[DFT-r2SCAN] ilmenite-type magnesium metagermanate: computed band gap = 4.9 eV; vs expt.: MgGeO3 (Pbca): optical gap = 5.68 eV (polycrystal, 295 K, diffuse reflectance)
[DFT-r2SCAN] CeCdF6 (R-3): formation energy = -3.4 eV/atom
[DFT-r2SCAN] Fe3Sn (R-3m): volume = 14 Å³/atom; vs expt.: Fe3Sn (P63/mmc): volume = 13.98 Å³/atom (diffraction)
[DFT-r2SCAN] (101̄1)-oriented hexagonal Ti₃Si surface (P6₃/mmc): surface energy = 2.2 J/m2
[DFT-r2SCAN] (110)-oriented tetragonal CaCdBeSO₄F₄ surface (I4̄m2): surface energy = 0.6 J/m2
[DFT-r2SCAN] orthorhombic Hg₂Sc₅B₈ (Immm): density = 6.50 g/cm³, energy above competing phases = 70 meV/atom, cohesive energy = 5.43 eV/atom, states at Fermi level = 0.28 per eV per atom
[DFT-r2SCAN] Sr2PdO3 (Immm): formation energy = -2.3 eV/atom
[r2SCAN+rVV10] monoclinic Hf₆CsO₂N₇ (C2/m): formation energy = -2.1 eV/atom
[DFT-HSE06] orthorhombic MnLaSi (Pnma) (remark: the magnetic order is undecided): largest atomic moment = 4.23 μB, magnetisation = 0.00 T, lead of parallel spins over the best other order = -31 meV per magnetic atom; vs expt.: MnLaSi (P4/nmm): ordered moment = 3.27 μB (powder, for Mn, 1.4 K, neutron diffraction); MnLaSi (PbFCl type, P4/nmm): saturation moment per atom = 0.08 μB
[DFT-HSE06] Mg8Sn3Se14 (P2/c): computed band gap = 1.0 eV
[DFT-r2SCAN] triclinic KTl₃Bi₂O₈B₂ (P1): bulk modulus = 20 GPa
[DFT-r2SCAN] (211)-oriented orthorhombic Os₂IrO₆ surface (Pbcn): work function = 5.6 eV
[r2SCAN+rVV10] rhombohedral AgCuPd₂ (R3̄m): volume = 14 Å³/atom
[DFT-r2SCAN] monoclinic GaNdSrO₄ (P2₁/c): formation energy = -3.0 eV/atom
[DFT-r2SCAN] rhombohedral W₆ZnO₁₂ (R3̄): formation energy = -1.9 eV/atom
[DFT-r2SCAN] Ra2SrTi2O7 (I4/mmm): formation energy = -3.3 eV/atom
[DFT-HSE06] monoclinic CdK₂GeO₄ (Pc): formation energy = -1.6 eV/atom
[DFT-r2SCAN] monoclinic Hf₂₀SrSe₁₂ (P2₁/m): formation energy = -1.0 eV/atom
[DFT-r2SCAN] trigonal strontium borophosphate (SrBPO₅) (P3₁21), Hᵢ: binding energy of one added H atom = -2.78 eV, volume that one added H atom takes up = 6.7 Å³, change of the cell's net moment with one H atom added = 1 μB
[DFT-r2SCAN] TiSi2O6 (C2): formation energy = -3.1 eV/atom
[DFT-r2SCAN] Ti2Os3Al (P-3m1): density = 13.47 g/cm³, energy above competing phases = -2 meV/atom, cohesive energy = 6.94 eV/atom, states at Fermi level = 0.65 per eV per atom
[DFT-r2SCAN] Nb7VO20 (Immm), (110) surface: ionization energy = 6.7 eV
[DFT-r2SCAN] Nb4MnGaSi2 (I4/mcm): volume = 16 Å³/atom
[r2SCAN, from the Fermi surface] orthorhombic RhTa (Pmma): mean plasma frequency = 5.90 eV
[DFT-r2SCAN] monoclinic TcLa₁₅O₁₆Se₄S₈ (Pm): volume = 20 Å³/atom
[r2SCAN+rVV10] tetragonal AlGeSe₄ (I4̄2m): net magnetic moment = 0.0 μB/atom
[DFT-HSE06] hexagonal GaIn₄Pt₃Cs (P6/mmm): computed band gap = 0.0 eV
[DFT-r2SCAN] rhombohedral Sr₁₅SiO₁₆ (R3m), neutral Va_Sr: change of the net moment by a vacancy = 0.00 μB
[DFT-r2SCAN] orthorhombic Al₈CON₆ (Pmn2₁): volume = 11 Å³/atom
[DFT-r2SCAN] tetragonal tungsten trioxide (WO₃) (P4̄2₁m), (001) face, on: cation: adsorption energy of H2O on a metal or metalloid ion = -0.92 eV, adsorption energy of NH3 on a metal or metalloid ion = -1.27 eV, adsorption energy of H2O on a metal or metalloid ion less that of NH3 = 0.35 eV
[DFT-r2SCAN] orthorhombic Ge₃Se₅ (Pmmn): density = 4.88 g/cm³, energy above competing phases = 87 meV/atom, cohesive energy = 3.24 eV/atom, states at Fermi level = 0.09 per eV per atom
[r2SCAN+rVV10] cubic Ir₄LaSb₁₂ (Im3̄): density = 9.55 g/cm³, cohesive energy = 4.44 eV/atom, states at Fermi level = 0.498 per eV per atom